Simulation summary

## Pd6As2Se11 (space group P1)
HSE06 results
theoretical energy band gap: 1.62 eV

## AcMgAgP2 (space group P3m1, trigonal)
HSE06 results
theoretical energy band gap: 1.37 eV

## Cs3AgPb4 (space group Pmmn, orthorhombic)
HSE06 results
theoretical energy band gap: 0.84 eV

## Au4TeI2 (space group C2/m)
HSE06 results
theoretical energy band gap: 1.30 eV

## CsRb2TaS4 (space group P2_13, cubic)
HSE06 results
theoretical energy band gap: 3.97 eV

## Na2HgO2 (space group I4/mmm, tetragonal)
HSE06 results
theoretical energy band gap: 2.90 eV

## LuOBr (space group P2_13, cubic)
HSEsol results
theoretical energy band gap: 6.15 eV

## antiperovskite Y3AlC
r2SCAN results
theoretical energy band gap: 0.00 eV

## CsFe2As2 (space group I4/mmm, tetragonal)
LDA results
theoretical energy band gap: 0.00 eV
experimental value: band gap 0 eV (122-type iron pnictide, metallic, no gap)

## cubic Rb2GeF6 (space group Fm-3m, cubic)
DD-r2SCANH with spin-orbit coupling results
theoretical energy band gap: 13.07 eV

## Nd2O2Se (space group P-3m1)
HSE06 results
remark: 4f levels left out
theoretical energy band gap: 3.12 eV

## Tl2SiTe3 (space group P-1, triclinic)
HSE06 results
theoretical energy band gap: 1.14 eV

## Ti5Te6 (space group C2/m, monoclinic)
r2SCAN+D4 results
theoretical energy band gap: 0.00 eV

## Sr2TiO4 (space group P2_1/c, monoclinic)
r2SCANh results
theoretical energy band gap: 5.74 eV
experimental value: Sr2TiO4 (I4/mmm): band gap 3.5 eV (powder, UV-Vis against BaSO4)

## NaTlCa2S4 (space group Cmmm, orthorhombic)
HSE06 results
theoretical energy band gap: 1.45 eV

## Cu2SO4 (space group Fddd, orthorhombic)
r2SCAN+D4 results
theoretical energy band gap: 1.61 eV